{"compound": "RbAgMgCl4", "space_group": "I4mm", "method": "PET-OMat-S (machine-learned potential)", "remark": "without LO-TO splitting", "ω_max(Γ) [cm⁻¹]": 350}
{"compound": "Ir5Al4Ge", "space_group": "P4/mmm", "system": "+2% uniaxial strain parallel to [110]", "method": "MACE-MPA-0 (machine-learned potential)", "remark": "without LO-TO splitting", "ω_max(Γ) [cm⁻¹]": 390}
{"compound": "LiTlS", "space_group": "P3m1", "system": "under +2.25% shear between [0001] and [1-100]", "method": "DFT-r2SCAN", "remark": "without LO-TO splitting", "ω_max(Γ) [cm⁻¹]": 374}
{"compound": "Mg3Zn3S4Se2", "space_group": "P4mm", "method": "DFT-PBEsol", "remark": "without LO-TO splitting", "ω_max(Γ) [cm⁻¹]": 338}
{"compound": "LiCu2N2", "space_group": "I4/mmm", "method": "PET-OMat-S (machine-learned potential)", "remark": "without LO-TO splitting", "ω_max(Γ) [cm⁻¹]": 893}
{"compound": "Cs2SeI4", "space_group": "I4/mmm", "system": "under biaxial strain of +1.2% in the (001) plane", "method": "DFT-HSE06", "remark": "without LO-TO splitting", "ω_max(Γ) [cm⁻¹]": 137}
{"compound": "GaAlNP", "space_group": "Pmn21", "method": "DFT-PBEsol", "remark": "without LO-TO splitting", "ω_max(Γ) [cm⁻¹]": 647}
{"compound": "Ga3P2As", "space_group": "Pmn21", "method": "DFT-r2SCAN", "remark": "without LO-TO splitting", "ω_max(Γ) [cm⁻¹]": 386}
{"compound": "Ca2Pd4SiGeSb2", "space_group": "Amm2", "method": "DFT-r2SCAN", "remark": "without LO-TO splitting", "ω_max(Γ) [cm⁻¹]": 304}
{"compound": "Rh3Co", "space_group": "Pm-3m", "method": "DFT-PBEsol", "remark": "without LO-TO splitting", "ω_max(Γ) [cm⁻¹]": 222}
{"compound": "Sn2S3Te", "space_group": "Pm", "method": "r2SCAN+D3(BJ)", "remark": "without LO-TO splitting", "ω_max(Γ) [cm⁻¹]": 314}
{"compound": "TlGeSbI6", "space_group": "P312", "method": "DFT-r2SCAN", "remark": "without LO-TO splitting", "ω_max(Γ) [cm⁻¹]": 151}
{"compound": "Zr6PtSb2", "space_group": "P-62m", "system": "under biaxial strain of +3.6% in the (11-20) plane", "method": "DFT-PBEsol", "remark": "without LO-TO splitting", "ω_max(Γ) [cm⁻¹]": 218}
{"compound": "CaTl2SnSe4", "space_group": "I-42m", "method": "MACE-MPA-0 (machine-learned potential)", "remark": "without LO-TO splitting", "ω_max(Γ) [cm⁻¹]": 210}
{"compound": "Ta2WGe6", "space_group": "C222", "method": "DFT-PBEsol", "remark": "without LO-TO splitting", "ω_max(Γ) [cm⁻¹]": 259}
{"compound": "NiAu", "space_group": "P4/nmm", "method": "EAM (force field)", "remark": "doubtful: it relaxed to a cell whose proportions differ from the given one's by over 8%; without LO-TO splitting", "ω_max(Γ) [cm⁻¹]": 223}
{"compound": "Sn2GeSe3", "space_group": "P3m1", "system": "+1.6% biaxial strain in the (11-20) plane, other dimensions held", "method": "MACE-MPA-0 (machine-learned potential)", "remark": "without LO-TO splitting", "ω_max(Γ) [cm⁻¹]": 168}
{"compound": "CaZnSbH", "space_group": "R-3m", "method": "PET-MAD-S 1.6 (machine-learned potential)", "remark": "without LO-TO splitting", "ω_max(Γ) [cm⁻¹]": 1285}
{"compound": "MgScZr2C", "space_group": "P4/mmm", "method": "DFT-PBEsol", "remark": "without LO-TO splitting", "ω_max(Γ) [cm⁻¹]": 538}
{"compound": "CV2", "space_group": "P-3m1", "method": "PET-MAD-S 1.6 (machine-learned potential)", "remark": "without LO-TO splitting", "ω_max(Γ) [cm⁻¹]": 694}
{"compound": "Sc2CS", "space_group": "R3m", "system": "under biaxial strain of +2% in the (0001) plane", "method": "SevenNet-0 (machine-learned potential)", "remark": "without LO-TO splitting", "ω_max(Γ) [cm⁻¹]": 483}
{"compound": "CsGeO6I", "space_group": "P312", "system": "on the lattice of RbGeO6I", "method": "DFT-r2SCAN", "remark": "without LO-TO splitting", "ω_max(Γ) [cm⁻¹]": 732}
{"compound": "lutetium tantalate (LuTaO4)", "space_group": "P2/c", "system": "+0.8% uniaxial strain parallel to [010]", "method": "PET-MAD-S 1.6 (machine-learned potential)", "remark": "without LO-TO splitting", "ω_max(Γ) [cm⁻¹]": 791}
{"compound": "CN", "space_group": "Pnnm", "system": "+1% uniaxial strain along [010], other dimensions held", "method": "optB88-vdW", "remark": "without LO-TO splitting", "ω_max(Γ) [cm⁻¹]": 1297, "experiment": "unstrained CN (Pbca): highest zone-centre phonon 2340 cm⁻¹ (20 K, Raman spectroscopy)"}